formula; symmetry; lab value; method; longitudinal sound speed of a polycrystal [km/s]; shear sound speed of a polycrystal [km/s]; Debye temperature from the elastic constants [K]
AlAs; -; longitudinal speed of sound = 5.7 km/s (approximate, derived from GaAs/AlAs superlattice line frequencies with elastic model, along growth axis, Raman folded acoustic phonons), Debye temperature = 417 K (sphalerite); r2SCAN, from the elastic constants; 6.06; 3.49; 403
tetragonal AgCd₂AlSe₄; I4̄2m; -; r2SCAN, from the elastic constants; 3.82; 1.78; 198
tetragonal Sr₂CuTeO₆; I4/m; Debye temperature = 381 K (polycrystal, calorimetric, T^3 term of the heat capacity below 10 K); r2SCAN+U, from the elastic constants; 5.83; 3.01; 427
tetragonal MgHg₂CdS₄; I4̄2m; -; r2SCAN, from the elastic constants; 3.82; 1.72; 195
cubic GeSi₇; P4̄3m; -; r2SCAN, from the elastic constants; 8.20; 4.96; 595
SrCa2Y6O12; P-6; -; r2SCAN, from the elastic constants; 6.49; 3.65; 498
rhombohedral Ca₃Al₂O₆; R3̄; -; r2SCAN, from the elastic constants; 7.90; 4.30; 598
tetragonal AgIn₃As₂S₂; P4̄m2; -; r2SCAN+rVV10, from the elastic constants; 4.05; 1.92; 214